Simulation summary

CeB6 (Pm-3m); vdW-DF2; shear modulus (isotropic average): 125 GPa; E_iso: 297 GPa; polycrystalline Poisson's ratio ν: 0.188; elastic constant C11: 440 GPa; elastic constant C12: 18.3 GPa; elastic constant C13: 18.3 GPa [experiment: C11 473 GPa (CsCl-type), C12 19 GPa (CsCl-type)]
fluorite-type strontium difluoride; HSE06+D3; shear modulus (isotropic average): 35.9 GPa; E_iso: 92.8 GPa; polycrystalline Poisson's ratio ν: 0.293; elastic constant C11: 129 GPa; elastic constant C12: 47.4 GPa; elastic constant C13: 47.4 GPa [experiment: shear modulus 35 GPa, Young's modulus 90 GPa (cubic, 293 K, polycrystal average from single-crystal data), Poisson's ratio 0.289 (fluorite, 300 K, Hill average of single-crystal constants, ultrasonic pulse), C11 124.8 GPa (298 K, ultrasonic pulse superposition), C12 43.05 GPa (fluorite, single crystal, 300 K, ultrasonic)]
smithsonite (zinc(II) carbonate) (R-3c); vdW-DF-cx; shear modulus (isotropic average): 55.6 GPa; E_iso: 146 GPa; polycrystalline Poisson's ratio ν: 0.312; elastic constant C11: 256 GPa; elastic constant C12: 113 GPa; elastic constant C13: 80.0 GPa
monoclinic zinc tungsten oxide (ZnWO4) (P2/c); LDA; shear modulus (isotropic average): 63.3 GPa; E_iso: 170 GPa; polycrystalline Poisson's ratio ν: 0.341; elastic constant C11: 254 GPa; elastic constant C12: 134 GPa; elastic constant C13: 137 GPa
zinc aluminate spinel; BLYP; shear modulus (isotropic average): 102 GPa; E_iso: 256 GPa; polycrystalline Poisson's ratio ν: 0.262; elastic constant C11: 266 GPa; elastic constant C12: 137 GPa; elastic constant C13: 137 GPa [experiment: shear modulus 95.1 GPa (gahnite, Voigt-Reuss-Hill average, Brillouin scattering), Young's modulus 230 GPa (ceramic), C11 295 GPa (spinel, single crystal, 298 K, Brillouin scattering), C12 163 GPa (spinel, single crystal, 298 K, Brillouin scattering)]
rock-salt lanthanum monotelluride; vdW-DF3-opt2; shear modulus (isotropic average): 23.0 GPa; E_iso: 61.2 GPa; polycrystalline Poisson's ratio ν: 0.330; elastic constant C11: 157 GPa; elastic constant C12: 11.3 GPa; elastic constant C13: 11.3 GPa
strontianite (strontium carbonate) (Pnma); r2SCAN+D3; shear modulus (isotropic average): 34.0 GPa; E_iso: 87.3 GPa; polycrystalline Poisson's ratio ν: 0.284; elastic constant C11: 78.7 GPa; elastic constant C12: 35.9 GPa; elastic constant C13: 47.5 GPa [experiment: shear modulus 31 GPa (Brillouin scattering)]
H-phase Ti2CS; RPBE; shear modulus (isotropic average): 126 GPa; E_iso: 303 GPa; polycrystalline Poisson's ratio ν: 0.200; elastic constant C11: 315 GPa; elastic constant C12: 89.8 GPa; elastic constant C13: 92.2 GPa [experiment: shear modulus 125 GPa (hexagonal 211 MAX phase, ceramic, 300 K, ultrasonic echo-pulse), Young's modulus 291 GPa (polycrystal, sound velocity), Poisson's ratio 0.16 (211 MAX phase)]
monoclinic caesium dihydrogen phosphate (P21/m); vdW-DF-cx; shear modulus (isotropic average): 11.1 GPa; E_iso: 28.7 GPa; polycrystalline Poisson's ratio ν: 0.294; elastic constant C11: 85.7 GPa; elastic constant C12: 11.1 GPa; elastic constant C13: 9.3 GPa
geversite (platinum diantimonide); MS2; shear modulus (isotropic average): 67.0 GPa; E_iso: 170 GPa; polycrystalline Poisson's ratio ν: 0.269; elastic constant C11: 245 GPa; elastic constant C12: 61.2 GPa; elastic constant C13: 61.2 GPa [experiment: C11 260 GPa (pyrite, single crystal, 298 K, ultrasonic pulse-echo), C12 68 GPa (pyrite, single crystal, 298 K, ultrasonic pulse-echo)]
chalcopyrite copper indium selenide (I-42d); PBE; shear modulus (isotropic average): 21.6 GPa; E_iso: 57.2 GPa; polycrystalline Poisson's ratio ν: 0.321; elastic constant C11: 70.4 GPa; elastic constant C12: 44.7 GPa; elastic constant C13: 44.8 GPa [experiment: shear modulus 21.81 GPa (polycrystal, 295 K, from pulse-echo speeds of sound), Young's modulus 68.8 GPa (chalcopyrite, ultrasound), Poisson's ratio 0.35 (polycrystal, 295 K, from pulse-echo speeds of sound)]
rock-salt sodium bromide (Fm-3m); vdW-DF-cx; shear modulus (isotropic average): 12.6 GPa; E_iso: 31.4 GPa; polycrystalline Poisson's ratio ν: 0.245; elastic constant C11: 46.0 GPa; elastic constant C12: 7.7 GPa; elastic constant C13: 7.7 GPa [experiment: shear modulus 11.6 GPa, Young's modulus 29 GPa, Poisson's ratio 0.26 (cubic, 293 K, polycrystal average from single-crystal data), C11 39.7 GPa (300 K), C12 9.7 GPa (rock-salt, single crystal, 293 K)]
MgAl2O4 spinel (Fd-3m); MS2; shear modulus (isotropic average): 105 GPa; E_iso: 268 GPa; polycrystalline Poisson's ratio ν: 0.277; elastic constant C11: 281 GPa; elastic constant C12: 160 GPa; elastic constant C13: 160 GPa [experiment: shear modulus 108.3 GPa (spinel, single crystal, 298 K, natural crystal, isotropic Hashin-Shtrikman average of single-crystal constants, rectangular parallelepiped resonance), Young's modulus 238 GPa (ceramic), Poisson's ratio 0.268 (cubic, polycrystal, 293 K, isotropic average from single-crystal data), C11 282.1 GPa (spinel, single crystal, 298 K, adiabatic, natural crystal disordered by heating, 23% inversion, resonance), C12 153.72 GPa (spinel, single crystal, 298 K)]
monoclinic manganese tetraboride (MnB4) (P21/c); vdW-DF-cx; shear modulus (isotropic average): 241 GPa; E_iso: 561 GPa; polycrystalline Poisson's ratio ν: 0.164; elastic constant C11: 529 GPa; elastic constant C12: 90.2 GPa; elastic constant C13: 107 GPa
cubic ferrous chromite (FeCr2O4) (Fd-3m); rev-vdW-DF2; shear modulus (isotropic average): 59.6 GPa; E_iso: 162 GPa; polycrystalline Poisson's ratio ν: 0.355; elastic constant C11: 248 GPa; elastic constant C12: 155 GPa; elastic constant C13: 155 GPa [experiment: shear modulus 104.9 GPa (chromite, spinel, single crystal, 298 K), C11 322.5 GPa (chromite, single crystal, 298 K), C12 143.7 GPa (chromite, single crystal, 298 K)]
kagome-staircase nickel orthovanadate; optB88-vdW; shear modulus (isotropic average): 64.3 GPa; E_iso: 167 GPa; polycrystalline Poisson's ratio ν: 0.296; elastic constant C11: 216 GPa; elastic constant C12: 93.2 GPa; elastic constant C13: 91.7 GPa
orthorhombic CeRhAs (Pnma); RPBE; shear modulus (isotropic average): 28.2 GPa; E_iso: 77.1 GPa; polycrystalline Poisson's ratio ν: 0.366; elastic constant C11: 103 GPa; elastic constant C12: 51.7 GPa; elastic constant C13: 70.1 GPa
pyrite ferrous disulfide; B3LYP; shear modulus (isotropic average): 119 GPa; E_iso: 261 GPa; polycrystalline Poisson's ratio ν: 0.103; elastic constant C11: 300 GPa; elastic constant C12: 14.6 GPa; elastic constant C13: 14.6 GPa [experiment: shear modulus 132.5 GPa (pyrite, isotropic polycrystalline average), Young's modulus 286.8 GPa (pyrite, 298 K, average value), Poisson's ratio 0.15 (pyrite), C11 385.4 GPa (pyrite, single crystal, 301 K), C12 31 GPa (single crystal, 300 K)]
orthorhombic Re2P (Pnma); HSEsol; shear modulus (isotropic average): 223 GPa; E_iso: 554 GPa; polycrystalline Poisson's ratio ν: 0.240; elastic constant C11: 755 GPa; elastic constant C12: 234 GPa; elastic constant C13: 227 GPa
sapphire (aluminum(III) oxide); revPBE; shear modulus (isotropic average): 140 GPa; E_iso: 347 GPa; polycrystalline Poisson's ratio ν: 0.238; elastic constant C11: 433 GPa; elastic constant C12: 144 GPa; elastic constant C13: 99.9 GPa [experiment: shear modulus 162 GPa (α (corundum), ceramic, 99.9% pure), Young's modulus 380 GPa (FP fiber), Poisson's ratio 0.25 (ruby), C11 496.5 GPa (corundum), C12 163 GPa (sapphire, single crystal), C13 117 GPa (rhombohedral, single crystal)]
half-Heusler GdPdBi; rVV10; shear modulus (isotropic average): 32.3 GPa; E_iso: 84.4 GPa; polycrystalline Poisson's ratio ν: 0.309; elastic constant C11: 116 GPa; elastic constant C12: 52.5 GPa; elastic constant C13: 52.5 GPa [experiment: Young's modulus 102 GPa (half-Heusler, polycrystal, spark plasma sintered, PEM)]
cubic strontium dinitrate (Sr(NO3)2) (Pa-3); r2SCAN+D3; shear modulus (isotropic average): 14.8 GPa; E_iso: 39.3 GPa; polycrystalline Poisson's ratio ν: 0.333; elastic constant C11: 51.1 GPa; elastic constant C12: 33.4 GPa; elastic constant C13: 33.4 GPa [experiment: shear modulus 11.5 GPa (293 K, Hill average of single-crystal elastic constants), Young's modulus 36 GPa (298 K, Hill average of single-crystal elastic constants), Poisson's ratio 0.302 (298 K, Hill average of single-crystal elastic constants), C11 42.55 GPa (293 K, ultrasonic), C12 29.21 GPa (cubic, single crystal, 293 K)]
orthorhombic magnesium chromite (MgCr2O4) (Cmcm); HSE06+D3; shear modulus (isotropic average): 114 GPa; E_iso: 291 GPa; polycrystalline Poisson's ratio ν: 0.277; elastic constant C11: 432 GPa; elastic constant C12: 127 GPa; elastic constant C13: 80.1 GPa
orthorhombic caesium lead bromide (Pnma); r2SCAN+D4; shear modulus (isotropic average): 7.09 GPa; E_iso: 19.0 GPa; polycrystalline Poisson's ratio ν: 0.337; elastic constant C11: 30.4 GPa; elastic constant C12: 12.8 GPa; elastic constant C13: 18.3 GPa [experiment: Young's modulus 15.8 GPa]
orthorhombic CaZn2 (Imma); MS2; shear modulus (isotropic average): 28.1 GPa; E_iso: 71.2 GPa; polycrystalline Poisson's ratio ν: 0.267; elastic constant C11: 116 GPa; elastic constant C12: 15.5 GPa; elastic constant C13: 38.5 GPa
NbN (Fm-3m); MS2; shear modulus (isotropic average): 137 GPa; E_iso: 361 GPa; polycrystalline Poisson's ratio ν: 0.318; elastic constant C11: 730 GPa; elastic constant C12: 131 GPa; elastic constant C13: 131 GPa [experiment: shear modulus 165 GPa (Voigt average of elastic constants measured by neutron scattering), Young's modulus 400 GPa (sound velocity), Poisson's ratio 0.26 (sound velocity), C11 608 GPa (295 K, neutron scattering), C12 134 GPa (295 K, neutron scattering)]
gillespite (BaFeSi4O10); revTPSS; shear modulus (isotropic average): 25.9 GPa; E_iso: 70.5 GPa; polycrystalline Poisson's ratio ν: 0.359; elastic constant C11: 158 GPa; elastic constant C12: 87.7 GPa; elastic constant C13: 56.0 GPa
Ca2N (R-3m); B3LYP; shear modulus (isotropic average): 15.0 GPa; E_iso: 39.4 GPa; polycrystalline Poisson's ratio ν: 0.313; elastic constant C11: 105 GPa; elastic constant C12: 29.5 GPa; elastic constant C13: 4.3 GPa
B1 common salt; rev-vdW-DF2; shear modulus (isotropic average): 16.3 GPa; E_iso: 40.4 GPa; polycrystalline Poisson's ratio ν: 0.243; elastic constant C11: 57.4 GPa; elastic constant C12: 10.7 GPa; elastic constant C13: 10.7 GPa [experiment: shear modulus 14.8 GPa, Young's modulus 39.98 GPa (single crystal), Poisson's ratio 0.252 (halite), C11 49 GPa (rock salt), C12 12.8 GPa (cubic, single crystal, 298 K, adiabatic)]
chalcopyrite silver gallium disulfide; AM05; shear modulus (isotropic average): 23.2 GPa; E_iso: 62.5 GPa; polycrystalline Poisson's ratio ν: 0.348; elastic constant C11: 90.7 GPa; elastic constant C12: 60.0 GPa; elastic constant C13: 58.3 GPa [experiment: shear modulus 19 GPa, Young's modulus 52 GPa, Poisson's ratio 0.37, C11 86.5 GPa (chalcopyrite), C12 58.4 GPa (chalcopyrite, Brillouin scattering), C13 59.2 GPa (chalcopyrite, Brillouin scattering)]
monoclinic lanthanum calcium oxoborate (Ca4LaO(BO3)3) (Cm); LAK; shear modulus (isotropic average): 42.6 GPa; E_iso: 113 GPa; polycrystalline Poisson's ratio ν: 0.321; elastic constant C11: 164 GPa; elastic constant C12: 72.5 GPa; elastic constant C13: 84.2 GPa
mullite-type BiMn2O5; r2SCAN+rVV10; shear modulus (isotropic average): 76.7 GPa; E_iso: 198 GPa; polycrystalline Poisson's ratio ν: 0.290; elastic constant C11: 176 GPa; elastic constant C12: 114 GPa; elastic constant C13: 99.6 GPa